Calculated properties

Pb2TeSe (R-3m)
functional: HSE06
calculated VBM–CBM gap: 0.9 eV
measured: PbSe0.5Te0.5 (alloy, Fm-3m): band gap = 0.3 eV (300 K, optical gap)

trigonal ZrV2O6I2 (P-3m1, no. 164)
functional: r2SCAN
remark: without LO-TO splitting
ω_max(Γ): 1021 cm⁻¹

rhombohedral MoBe4C3 (R-3m, no. 166)
functional: LDA
1/α at 30.4 nm (TDDFT): 16.3 nm
1/α at 58.4 nm (TDDFT): 8.0 nm
reflectance at a wavelength of 30.4 nm from time-dependent density functional theory: 1.23 %
reflectance at a wavelength of 58.4 nm from time-dependent density functional theory: 33.8 %

Hf3Al2 (P42/mnm)
functional: PBEsol, quasi-harmonic to first order
PBEsol mean coefficient of linear thermal expansion (CLTE) between 300 and 1000 K: 9.3 ×10⁻⁶ K⁻¹
αL (directional mean, 300 K, PBEsol): 8.8 ×10⁻⁶ K⁻¹
mode-averaged Grüneisen parameter at 300 K calculated with the PBEsol functional: 1.54
PBEsol thermal pressure coefficient at 300 K: 3.16 MPa/K

cinnabar-type mercury selenide
functional: optB86b-vdW
net spin moment: 0.0 Bohr magnetons per atom

orthorhombic CaMgIn (Pnma, no. 62)
functional: r2SCAN, from the optical spectrum
Drude plasma energy ħω_p: 3.48 eV

trigonal Hg2W2TeSe3 (P3m1, no. 156)
functional: r2SCAN+rVV10
net spin moment: 0.0 Bohr magnetons per atom

tetragonal HgCdGeTe4 (I-4, no. 82)
functional: HSE06
calculated VBM–CBM gap: 1.1 eV

rhombohedral NaZn4N3 (R-3m, no. 166)
functional: HSE06
calculated VBM–CBM gap: 0.7 eV

Sr2CoSbO6 (I4/mmm)
functional: r2SCAN+U
max. atomic moment: 2.98 Bohr magnetons
μ_0M_s: 0.00 T
energy gain of the FM state over the most stable alternative spin configuration: -68 meV per magnetic atom

orthorhombic KLu2F7 (Cmmm, no. 65)
functional: HSE06
calculated smallest direct band-gap energy Eg,dir: 8.64 eV

orthorhombic SrPb2AcO6 (Imm2, no. 44)
functional: PBE
mean atomic volume: 16 Å³/atom

tetragonal ScHgH (P4/nmm, no. 129)
functional: phonons alone in r2SCAN, at 300 K
electron mean free path λ at 300 K (r2SCAN): 3.7 nm

tetragonal CsRe2P2 (I4/mmm, no. 139)
functional: r2SCAN+rVV10
mean atomic volume: 22 Å³/atom

monoclinic Cs2MoO2F4 (Cm, no. 8)
functional: r2SCAN
calculated smallest direct band-gap energy Eg,dir: 4.00 eV

NaGa2 (Imma)
functional: PBEsol
D_calc: 4.45 g cm⁻³
electronic density of states at the Fermi level N(EF): 0.40 per eV per atom

orthorhombic bismuth chloride (Cmcm, no. 63)
functional: optB86b-vdW
mean atomic volume: 25 Å³/atom
measured: BiCl3 (Pna21): volume = 27.58 Å³/atom (diffraction)

AgHg2SbI2 (I-42d)
functional: r2SCAN
largest principal effective mass of holes: 1.33 m0
vertical energy spacing from the valence band edge to the next band below: 0.41 eV
minimum interband spacing to the next-higher band over near-edge electron states: 2.47 eV
smallest separation ΔE_min to the next band for near-edge hole states: 0.34 eV
abs(Ec↑ − Ec↓): 0.00 eV
energy separation between the VBM and the opposite-spin valence band edge: 0.00 eV

γ-CuTi-type TiAg
functional: PBEsol
electrical resistivity due to phonon scattering at 300 K along the least resistive direction: 9.12 μΩ·cm
ratio of the largest to the smallest principal resistivity: 1.67
phonon contribution to the electrical resistivity at 77 K (Ziman formula): 1.67 μΩ·cm
phonon-limited temperature coefficient of resistivity α (300 K): 0.36 % per K
Drude relaxation time at 300 K: 25.0 fs
Drude plasma frequency ωp from PBEsol: 4.32 eV

orthorhombic CsCuO (Cmcm, no. 63)
functional: r2SCAN+rVV10
dn_avg/dP: 46.56 10⁻³ per GPa
largest stress-optical coefficient: 79.4 per TPa
maximum M2 (longitudinal acoustic mode): 396.48 10⁻¹⁵ s³/kg
Brillouin figure (n⁷p²/ρv)_max: 1587.2 10⁻⁹ m² s/kg

tetragonal RbLiWO4 (I-4, no. 82)
functional: an optimally tuned hybrid with spin-orbit coupling
calculated VBM–CBM gap: 8.3 eV

LaPbSbTe (P4/mmm)
functional: r2SCAN+rVV10
mean atomic volume: 35 Å³/atom

trigonal Ni3Al2Si4 (P-3m1, no. 164)
functional: r2SCAN
D_calc: 4.72 g cm⁻³
energy relative to the most stable decomposition products: -4 meV/atom
cohesive energy of the solid: 4.92 eV atom⁻¹
electronic density of states at the Fermi level N(EF): 0.21 per eV per atom

LuBi2ScO6 (R3)
functional: r2SCAN+D4
net spin moment: 0.0 Bohr magnetons per atom

tetragonal LiSc3O4 (I4/mmm, no. 139)
functional: r2SCAN
mean atomic volume: 10 Å³/atom

CsRuAs (P4/nmm)
functional: r2SCAN
D_calc: 6.18 g cm⁻³
energy relative to the most stable decomposition products: 21 meV/atom
cohesive energy of the solid: 3.73 eV atom⁻¹
electronic density of states at the Fermi level N(EF): 0.26 per eV per atom

tetragonal LiIrPtAl (P4/nmm, no. 129)
functional: r2SCAN
D_calc: 13.52 g cm⁻³
energy relative to the most stable decomposition products: 35 meV/atom
cohesive energy of the solid: 5.33 eV atom⁻¹
electronic density of states at the Fermi level N(EF): 0.31 per eV per atom

monoclinic YCuZnP2 (P2/m, no. 10)
functional: r2SCAN
net spin moment: 0.0 Bohr magnetons per atom

hexagonal Nb3SbTe3 (P63/m, no. 176)
functional: r2SCAN+rVV10
mean atomic volume: 26 Å³/atom

tetragonal Lu2ZrO5 (I-4m2, no. 119)
functional: HSE06
calculated VBM–CBM gap: 4.5 eV

trigonal MgCdS2 (P3m1, no. 156)
functional: r2SCAN
net spin moment: 0.0 Bohr magnetons per atom

tetragonal KLi3Br4 (I-42m, no. 121)
functional: r2SCAN
net spin moment: 0.0 Bohr magnetons per atom